DFT results

Experiment gives CrSb (P63/mmc) a volume of 19.88 Å³/atom (diffraction). When NiAs-type CrSb is calculated with MACE-MPA-0 (machine-learned potential), the volume is 21.2 Å³ per atom.
We ran r²SCAN on tetragonal Cu2ZnO4 in #141 and found that its volume is 10.9 Å³ per atom.
When rhombohedral ordered In0.4Ga0.4Al0.2P in #160 is calculated with PET-OMat-S (machine-learned potential), the volume is 23.0 Å³ per atom.
When hexagonal ordered Ta0.5Nb0.5C in #187 is calculated with GGA-PBE, the volume is 13.2 Å³ per atom.
We ran r²SCAN on tetragonal Nb2Mo3 in #139 and found that its volume is 16.5 Å³ per atom.
We ran PET-MAD-S 1.6 (machine-learned potential) on rhombohedral CuNiSeTe in #160 (P = 12 GPa) and found that its volume is 16.1 Å³ per atom.
We ran GGA-PBEsol on rhombohedral Hf2ZrGe2O10 in #160 and found that its volume is 10.1 Å³ per atom.
When CoAuC4 in R-3m is calculated with GGA-PBEsol, the volume is 9.4 Å³ per atom.
As measured, ThGa2 (I41/amd) has a volume of 21.95 Å³/atom (diffraction). We ran MACE-MPA-0 (machine-learned potential) on tetragonal ThGa2 in #141 and found that its volume is 22.4 Å³ per atom.
We ran GGA-PBE on monoclinic ordered CrHf0.5Ti0.5N2 in #10 and found that its volume is 9.7 Å³ per atom.
We ran GGA-PBEsol on monoclinic Ti3GeO8 in #5 and found that its volume is 23.4 Å³ per atom.
When orthorhombic ZnIn2O4 in #62 (P = 1.5 GPa) is calculated with SevenNet-0 (machine-learned potential), the volume is 13.3 Å³ per atom.
We ran GGA-PBEsol on trigonal MgCd4ZnS6 in #156 (-1.2% isotropic strain within the (10-10) plane) and found that its volume is 23.2 Å³ per atom.
Experimentally, unstrained PbF2 (Fm-3m) has a volume of 17.46 Å³/atom (diffraction). When PbF2 in Fm-3m (+1.2% biaxial strain in the (001) plane) is calculated with vdW-DF, the volume is 19.0 Å³ per atom.
Experiment gives YAlO3 (P63/mmc) a volume of 12.34 Å³/atom (diffraction). When hexagonal YAlO3 in #194 is calculated with DFT-LDA, the volume is 11.4 Å³ per atom.
When WSSe in Cm (+1.5% uniaxial strain along [010]) is calculated with GFN1-xTB (tight binding), the volume is 18.0 Å³ per atom.